crystal; space group; case; method; remark; result; measured
K2SrCdCl6; Fm-3m; -; LC-ωPBE; -; calculated direct gap Eg,dir 11.12 eV; -
Al7As5Sb2; R3m, no. 160; -; optB86b-vdW; -; calculated direct gap Eg,dir 0.674 eV; -
MnSeF; P3m1; -; MS-PBEl; -; net spin moment 1.33 Bohr magnetons per atom; -
TlCu3S2; P-3m1, no. 164; -; GGA-PBEsol; -; "harmonic average of the effective mass of holes over crystal directions 0.688 mₑ; G_VRH 11.77 GPa; Young's modulus E in the Hill approximation 30.10 GPa; second-order elastic constant C11 55.01 GPa; second-order elastic constant C12 21.12 GPa"; -
GeBi2Se4; R-3m, no. 166; at 0.5 GPa; r²SCAN+rVV10; -; "unit cell dimension a 4.081 Å; c-axis lattice parameter 38.85 Å; density ρ 7.171 g/cm3; average nearest-neighbor distance ⟨dNN⟩ 2.831 Å; minimum first-shell coordination distance d_min of Se 2.821 Å; longest Se–neighbour distance in the first coordination sphere 3.072 Å"; -
Ge2P3N; P21, no. 4; -; GGA-PBEsol; -; "average distance from N to the nearest atom 1.700 Å; average distance from P to the nearest atom 2.008 Å"; -
MgCdCa2O4; R3m, no. 160; -; r²SCAN+rVV10; -; electron effective mass m* 0.37 mₑ; -
Nb3FeRh2; P4/mmm, no. 123; -; WC; -; net spin moment 0.00 Bohr magnetons per atom; -
Sc2PC; R-3m, no. 166; -; HSE06; -; formation energy from the elements -0.95 eV per atom; -
Ta3W6NbNi2; Immm, no. 71; -; r²SCAN; -; formation energy from the elements 0.09 eV per atom; -
CoSi2; I4/mcm, no. 140; -; AM05; -; calculated E_gap 0.00 eV; -
Pd; -; biaxially strained by +0.75% in the (111) plane; r²SCAN; -; "DOS near EF (about ±0.2 eV) 2.148 states/eV per atom; average vF 2.929 10⁵ m/s; ħω_p (directional average) 7.313 eV; free-carrier plasma energy in the ab plane 7.218 eV; Drude plasma energy ħω_p along the c axis 7.501 eV; ⟨ρλ⟩ (orientational average) 4.475 10⁻¹⁶ Ω m²"; unstrained Pd (Fm-3m): plasma energy 5.46 eV (Drude fit by eye to infrared optical constants), plasma energy 5.5 eV
YZnNS; R-3m, no. 166; -; HSE06+D3(BJ); -; volume 16.7 Å3/atom; -
15R-ZnS; -; biaxially strained by -0.8% in the (0001) plane; HSE06; -; calculated E_gap 3.46 eV; unstrained ZnS (zinc blende, F-43m): band gap 3.7 eV
MgPt2In; Fm-3m; -; GGA-PBEsol; without LO-TO splitting; highest phonon wavenumber at q = 0 (without LO–TO splitting) 264 1/cm; -
Na3LaO3; Pm-3m, no. 221; -; r²SCAN0; -; calculated direct gap Eg,dir 3.207 eV; -